First-principles data

With HSE06, we obtain for a (100) slab of NaMg$_{2}$InSe$_{4}$ (I-42m, no. 121) (film thickness 6.2 Å) a CBM depth below vacuum of 3.72 eV. Calculations on a Si-for-Al substitution in YSc$_{2}$AlO$_{6}$ (R3, no. 146) (site fraction 1/4) with HSE06 yield a computed largest energy gap near the Fermi level of 5.897 eV and a computed HOMO-LUMO energy gap ΔE$_{HL}$ of 0.000 eV. With SevenNet-0 (machine-learned potential), we obtain for ordered Sn$_{0.25}$Ge$_{0.25}$Si$_{0.5}$C (I-4, no. 82) a bulk modulus B$_{0}$ of 193 GPa. Calculations on a sheet of 1T-HfSe2 (P-3m1) (2 layers) with r2SCAN yield an ionization energy of 5.88 eV. With PET-OMAD-S (machine-learned potential), we obtain for Nb$_{3}$Ru (Cmcm, no. 63) an average volume per atom of 16.4 Å³ per atom. With r2SCAN, we obtain for a Co-for-Ni substitution in strontium nickelate (SrNiO$_{3}$) (Pm-3m, no. 221) (site fraction 1/8) a lattice parameter along the a axis of 3.798 Å, a doped-site bond distance d$_{avg}$, averaged over the 6 nearest neighbours of 1.899 Å and a relative change in mean atomic volume of -0.260 %. With PBEsol, we obtain for MoAl$_{5}$ (R-3c, no. 167) a mean density of states in a window of roughly ±0.4 eV centred on E$_{F}$ of 0.270 states/eV per atom. Calculations on a (110) slab of cadmium monosulfide (CdS) (P4$_{2}$/mnm, no. 136) (film thickness 12.5 Å) with N12-SX yield a CBM depth below vacuum of 4.73 eV. As measured, CdS (P63mc) has an electron affinity of 4.8 eV (single crystal, photoemission). Calculations on La$_{8}$Ge$_{3}$Se$_{5}$ (R-3m, no. 166) with BEEF-vdW (remark: doubtful: it includes the strain energy of another functional's geometry) yield a formation enthalpy of -1.60 eV per atom. Calculations on Sr$_{9}$Al$_{8}$SnSi$_{18}$ (C2/m, no. 12) (closely spaced impurity pair) with SOGGA11 (remark: doubtful: it includes the strain energy of another functional's geometry) yield a pair binding energy (negative = bound) of 0.031 eV. With rev-vdW-DF2, we obtain for a neutral Mg vacancy in magnesium indium selenide (MgIn$_{2}$Se$_{4}$) (Fd-3m, no. 227) (28-atom host supercell, chemical potentials taken from the elemental phases) (remark: doubtful: it includes the strain energy of another functional's geometry) a defect formation energy of 3.78 eV. With r2SCAN+D3(BJ)-ATM, we obtain for a neutral Mg interstitial in Mg3Y3PdCuAl (P3) (27-atom cell) a mean density of states in a window of roughly ±0.4 eV centred on E$_{F}$ of 0.615 states/eV per atom. With r2SCAN+SOC, we obtain for a neutral Ta vacancy in TaNbIn (I4mm, no. 107) (27-atom host supercell, chemical potentials taken from the elemental phases) (remark: doubtful: it includes the strain energy of another functional's geometry) a defect formation energy of 1.93 eV. Calculations on Pb on the Mn site (Pb(Mn)) (4-fold site) in Mn7YO12 (No. 204) (site fraction 1/14) with HSE06 (remark: not the ground state) yield a mean density of states in a window of roughly ±0.4 eV centred on E$_{F}$ of 0.069 states/eV per atom, a spin polarization P close to the Fermi level of 100 % and a maximum spin magnetic moment on a single atom of 3.822 μB. With r2SCAN+D3(BJ), we obtain for the (010) surface of SrCaMgP2 (Cmc21) (8.2 Å film) a computed lowest direct bandgap of 1.244 eV. Calculations on Zn substituting for Cu (site 2 of 2) in CaMg6Cu6 (C2/m) (1 in 12) with HSE06 yield a mean density of states in a window of roughly ±0.4 eV centred on E$_{F}$ of 0.330 states/eV per atom.